Computed values

tetragonal Br4Cs2I2Pd [#139], compare: structure; GGA-PBEsol; GGA-PBEsol atomic volume: 34.46 Å^3/atom; PBEsol formation energy: -0.956 eV atom⁻¹; vs measured: volume 36.38 Å³/atom (diffraction)
orthorhombic AlB4Y [#65], compare: mixture; GGA-PBEsol; GGA-PBEsol atomic volume: 10.01 Å^3/atom; PBEsol formation energy: -0.532 eV atom⁻¹
orthorhombic C3Cu2N3Ni [#36], compare: elements; GGA-PBEsol; GGA-PBEsol atomic volume: 11.02 Å^3/atom; PBEsol formation energy: 0.501 eV atom⁻¹; PBEsol max. site moment: 0.71 μ_B
hexagonal HfIrSi [#189], compare: structure; GGA-PBEsol; GGA-PBEsol atomic volume: 15.44 Å^3/atom; PBEsol formation energy: -1.100 eV atom⁻¹
trigonal C2PdRb2 [#164], compare: mixture; GGA-PBEsol; GGA-PBEsol atomic volume: 25.79 Å^3/atom; PBEsol formation energy: 0.079 eV atom⁻¹; vs measured: volume 26.30 Å³/atom (diffraction)
orthorhombic AlCaF5 [#62], compare: mixture; GGA-PBEsol; GGA-PBEsol atomic volume: 13.11 Å^3/atom; PBEsol formation energy: -3.731 eV atom⁻¹; vs measured: AlCaF5 (C2/c): volume 13.09 Å³/atom (diffraction)
hexagonal AlNi2Si [#194], compare: mixture; GGA-PBEsol; GGA-PBEsol atomic volume: 11.96 Å^3/atom; PBEsol formation energy: -0.645 eV atom⁻¹
LuCuTe2 [P3m1], compare: mixture; GGA-PBEsol; GGA-PBEsol atomic volume: 26.28 Å^3/atom; PBEsol formation energy: -0.789 eV atom⁻¹
orthorhombic CuPdPtS3 [#44], compare: mixture; GGA-PBEsol; GGA-PBEsol atomic volume: 17.83 Å^3/atom; PBEsol formation energy: -0.354 eV atom⁻¹
tetragonal C2Li5Nd3 [#123], compare: mixture; GGA-PBEsol (remark: 4f levels left out); GGA-PBEsol atomic volume: 22.55 Å^3/atom; PBEsol formation energy: -0.031 eV atom⁻¹
orthorhombic Si4YZr3 [#51], compare: mixture; GGA-PBEsol; GGA-PBEsol atomic volume: 18.10 Å^3/atom; PBEsol formation energy: -0.972 eV atom⁻¹
Ta3ReS6 [P6322], compare: mixture; GGA-PBEsol; GGA-PBEsol atomic volume: 16.78 Å^3/atom; PBEsol formation energy: -1.032 eV atom⁻¹